Computed values

At the HSE06 level, Rb2SeI6 (space group Fm-3m) shows a theoretical direct band gap of 1.915 eV, a VRH shear modulus G of 4.67 GPa, a Young's modulus E in the Hill approximation of 12.03 GPa, an elastic stiffness c11 of 13.85 GPa, an elastic stiffness c12 of 7.24 GPa and an elastic stiffness c44 of 5.89 GPa.

At the HSE06 level, CsTaAs2O8 (space group C2/m) (-1% biaxial strain in the (010) plane) shows an average volume per atom of 18 Å^3/atom.

According to AM05, CaIn2 (space group R-3m) (remark: doubtful: it includes the strain energy of another functional's geometry) has a ΔEf of -0.2 eV/atom.

At the LDA level, Ba2WTiO6 (space group Fm-3m) shows an average volume per atom of 13 Å^3/atom.

At the HSE06 level, IrIn2 (space group Fddd) (+3% isotropic strain within the (001) plane) shows an average volume per atom of 21 Å^3/atom.

At the HSE06+D3(BJ) level, C2N4O4S3 (space group C2/c) (remark: without LO-TO splitting) shows an ω_max(Γ) of 1645 cm^-1.

According to PBEsol, FeCoIn (space group P3m1) has a net magnetic moment μ of 1.1 μB per atom.

At the MACE-MPA-0 (machine-learned potential) level, Ca4Zn2N2BiSb (space group P4/mmm) shows a VRH shear modulus G of 36.85 GPa, a Young's modulus E in the Hill approximation of 91.03 GPa, an elastic stiffness c11 of 97.40 GPa, an elastic stiffness c12 of 21.58 GPa, an elastic stiffness c13 of 41.89 GPa and an elastic stiffness c33 of 119.5 GPa.

According to PBEsol, Rh2CoPb (space group I4/mmm) has an elastic stiffness c12 of 164.6 GPa, an elastic stiffness c13 of 174.7 GPa, an elastic stiffness c33 of 262.4 GPa, an elastic stiffness c44 of 87.33 GPa, a largest on-site spin moment of 1.756 μ_B and a ν (Hill average) of 0.360.

At the LAK level, FeAg3F7 (space group Cmmm) (+3.6% shear strain between [100] and [001]) shows a net magnetic moment μ of 0.4 μB per atom.

At the RPA@r2SCAN level, CdI2-type SiS2 shows an energy difference ΔE with respect to the C2/m phase of -153.7 meV/atom.

At the rMS-RPBEl level, RbLa2TlSe4 (space group P-6m2) shows an electron effective mass of 1.16 m_e.

According to r2SCAN, Hf4InC2Sb (space group P-6m2) has a cell length a of 3.354 angstrom, a length of lattice vector c of 14.29 angstrom, a density of 11.63 g/cm³ and an average distance from each atom to its closest neighbor of 2.474 angstrom.

Experiment gives ZrO2 (Pca21) a volume of 11.28 Å³/atom (diffraction). According to HSE06, ZrO2 (space group Pca2_1) has an average volume per atom of 11 Å^3/atom.

According to PBEsol, Y2Zn17 (space group R-3m) (+2.4% isotropic strain within the (0001) plane) has a reflectance R at λ = 589 nm of 66.48 %, an index of refraction at 193 nm of 0.403 and an absorption index k at 193 nm of 2.095.

At the HSE06 level, CuNbO3 (space group P21/c) (-1% biaxial strain in the (001) plane) shows a strong-absorption edge at α = 10 × 10⁴ cm⁻¹ of 2.376 eV, a reflectance R at λ = 589 nm of 27.94 %, an index of refraction at 589 nm of 3.240, an absorption index k at 589 nm of 0.076, an index of refraction at 193 nm of 2.635 and an absorption index k at 193 nm of 1.087.

According to EAM (force field), Ni6Cu5Al (space group Immm) (uniaxial strain ε = -2% along [010]) has an average volume per atom of 12 Å^3/atom.

At the PBEsol+DMFT level, Cu3AgO4 (space group Cmmm) shows a maximum long-time d-shell magnetic moment in the paramagnetic phase of 0.847 μ_B and a maximum equal-time d-shell moment of 0.954 μ_B.

According to PBEsol, vacancy-ordered double perovskite Cs2PtBr6 has a K0 of 11 GPa.

According to HSE06, Al2PAs (space group P4/mmm) has an electronic density of states near the Fermi level (within about 0.2 eV) of 0.261 states/eV per atom and an average Fermi velocity of 7.197 10⁵ m/s.

At the PBEsol level, Si8C2SnGe5 (space group Fmm2) (shear strain of +2.25% between the [100] and [010] directions) shows an electronic density of states near the Fermi level (within about 0.4 eV) of 0.169 states/eV per atom, an elastic strain energy of 1.153 meV/atom and a shearing stress (τ) of 0.873 GPa.

In the lab, unstrained C9H9ClN2O2 (P-1) shows a volume of 10.20 Å³/atom (298 K, diffraction). According to SevenNet-0+D3(BJ) (machine-learned potential), C9H9ClN2O2 (space group P-1) (+2.4% isotropic strain within the (001) plane) has an average volume per atom of 10 Å^3/atom.

According to PBEsol, Mn2Pt3Al (space group P4mm) (in the Mn2Au3Al lattice) has an average distance from each atom to its closest neighbor of 2.642 angstrom and a ⟨d⟩ from the Pt site to its 10 NNs of 2.784 angstrom.

At the rVV10 level, C5H5FIN (space group P2_1/m) (under 3 GPa pressure) shows an average volume per atom of 11 Å^3/atom.